Ta$_{3}$TiC$_{4}$ [Pm$\bar{3}$m]; DFT-PBEsol; formation energy -0.79 eV per atom
Cu$_{3}$Al$_{2}$InO$_{6}$ [C2/m]; DFT-PBE (remark: doubtful: it includes the strain energy of another functional's geometry); formation energy -1.67 eV per atom
rhombohedral NaN$_{3}$, initial space group R3m; vdW-DF-C09; formation energy -0.40 eV per atom [experimental value: formation enthalpy = 22 kJ/mol (298 K)]
antiperovskite Ca3PbO [Pm-3m]; LAK; formation energy -1.68 eV per atom
CaBr$_{2}$ [Fm$\bar{3}$m]; revTPSS; formation energy -2.13 eV per atom [experimental value: CaBr2 (Pnnm): formation enthalpy = -161.3 kcal/mol]
AuInSn [P4/nmm]; DFT-PBEsol; formation energy -0.21 eV per atom
Cs$_{3}$Br$_{2}$Cl [P$\bar{3}$m1]; DFT-PBEsol; formation energy -1.92 eV per atom
ordered Ga$_{0.5}$In$_{0.5}$N [R$\bar{3}$m]; revPBE; formation energy 0.34 eV per atom
Hf$_{2}$TiC$_{2}$N [P$\bar{3}$m1]; SevenNet-l3i5 (machine-learned potential); formation energy -1.29 eV per atom
TaNbGe [P3m1]; DFT-r2SCAN; formation energy 0.02 eV per atom
Sc$_{2}$GaC$_{2}$ [I4/mmm]; PET-OMAD-S (machine-learned potential); formation energy -0.44 eV per atom
rock-salt TaC [Fm-3m]; MACE-MPA-0 (machine-learned potential); formation energy -0.64 eV per atom [experimental value: formation enthalpy = -144.1 kJ/mol (compiled thermochemical value)]